{"formula": "La₂H₃Se", "sg": "P3̄m1, #164", "case": "compare: mixture", "xc": "DFT (LDA)", "volume in the local-density approximation [A^3/atom]": 15.68, "LDA-calculated formation enthalpy ΔHf at 0 K [eV/atom]": -1.158}
{"formula": "MoPt2", "sg": "Immm", "case": "compare: mixture", "lab value": "volume 15.06 Å³/atom (diffraction)", "xc": "DFT (LDA)", "volume in the local-density approximation [A^3/atom]": 14.61, "LDA-calculated formation enthalpy ΔHf at 0 K [eV/atom]": -0.416}
{"formula": "Ruddlesden-Popper barium orthoplumbate", "sg": "I4/mmm, #139", "case": "compare: elements", "lab value": "volume 17.44 Å³/atom (diffraction)", "xc": "DFT (LDA)", "volume in the local-density approximation [A^3/atom]": 16.93, "LDA-calculated formation enthalpy ΔHf at 0 K [eV/atom]": -2.308}
{"formula": "Na2CrO4", "sg": "Fd-3m", "case": "compare: structure", "lab value": "Na2CrO4 (Cmcm): volume 13.84 Å³/atom (diffraction), formation enthalpy -317.6 kcal/mol (298 K)", "xc": "DFT (LDA)", "volume in the local-density approximation [A^3/atom]": 11.66, "LDA-calculated formation enthalpy ΔHf at 0 K [eV/atom]": -2.137}
{"formula": "Cu₃AsS₄", "sg": "I4̄2m, #121", "case": "compare: mixture", "lab value": "Cu3AsS4 (Pmn21): volume 18.46 Å³/atom (diffraction); Cu3AsS4 (phase not stated): formation enthalpy -172.2 kJ/mol (298 K, EMF)", "xc": "DFT (LDA)", "volume in the local-density approximation [A^3/atom]": 17.25, "LDA-calculated formation enthalpy ΔHf at 0 K [eV/atom]": -0.268}
{"formula": "CsBiHf2O6", "sg": "Pmc21", "case": "compare: mixture", "xc": "DFT (LDA)", "volume in the local-density approximation [A^3/atom]": 14.14, "LDA-calculated formation enthalpy ΔHf at 0 K [eV/atom]": -2.925}
{"formula": "ordered MoTe₁.₅Se₀.₅", "sg": "R3m, #160", "case": "compare: mixture", "xc": "DFT (LDA)", "volume in the local-density approximation [A^3/atom]": 23.03, "LDA-calculated formation enthalpy ΔHf at 0 K [eV/atom]": -0.388}
{"formula": "ReTcB4", "sg": "Pmmn", "case": "compare: mixture", "xc": "DFT (LDA)", "volume in the local-density approximation [A^3/atom]": 8.77, "LDA-calculated formation enthalpy ΔHf at 0 K [eV/atom]": -0.472}
{"formula": "W3Ni3C", "sg": "Fd-3m", "case": "compare: mixture", "xc": "DFT (LDA)", "volume in the local-density approximation [A^3/atom]": 11.54, "LDA-calculated formation enthalpy ΔHf at 0 K [eV/atom]": -0.104}
{"formula": "NaCu₃S₂", "sg": "P4̄2m, #111", "case": "compare: mixture", "xc": "DFT (LDA)", "volume in the local-density approximation [A^3/atom]": 19.34, "LDA-calculated formation enthalpy ΔHf at 0 K [eV/atom]": -0.364}
{"formula": "Pt2C2O2Cl3", "sg": "Cm", "case": "compare: mixture", "xc": "DFT (LDA)", "volume in the local-density approximation [A^3/atom]": 18.10, "LDA-calculated formation enthalpy ΔHf at 0 K [eV/atom]": -0.624}
{"formula": "γ-molybdenum monocarbide", "sg": "P6̄m2, #187", "case": "compare: mixture", "lab value": "formation enthalpy -8.4 kJ/mol (simple hexagonal, 298 K)", "xc": "DFT (LDA)", "volume in the local-density approximation [A^3/atom]": 10.00, "LDA-calculated formation enthalpy ΔHf at 0 K [eV/atom]": -0.230}